At the PBEsol+U level, delafossite ScCuO$_2$ (No. 166) shows a V/N of 13 Å³/atom. Experimentally, it has a volume of 12.75 Å³/atom (diffraction).

At the r²SCAN-L level, BaSc2B2O7 (Cmcm) shows a hole effective mass m$_h$* harmonically averaged over directions of 2.495 m_0.

At the SCAN level, V3Mo3Si2 (R32) (+5.4% shear strain between [1-100] and [0001]) shows a calculated band gap E$_g$ of 0.0 eV.

According to HSE06, a nanosheet of TiSSe (+4% in-plane uniaxial strain perpendicular to the shortest lattice vector, other dimensions fixed) has a VBM depth below vacuum of 5.4 eV.

According to rev-vdW-DF2, In2Ga2SSe3 (Pm) has a hole effective mass m$_h$* harmonically averaged over directions of 0.168 m_0.

At the r²SCAN+rVV10 level, Al$_3$PtFe$_2$ (No. 123) (uniaxial strain ε = -2% along [100]) shows a calculated band gap E$_g$ of 0.0 eV.

According to WC, SnPbGe3Si (Cc) (remark: doubtful: it includes the strain energy of another functional's geometry) has a formation energy per atom of 0.2 eV/atom.

At the SevenNet-0 (machine-learned potential) level, Al$_2$Ga$_3$P$_4$As (No. 160) shows a formation energy per atom of -0.5 eV/atom.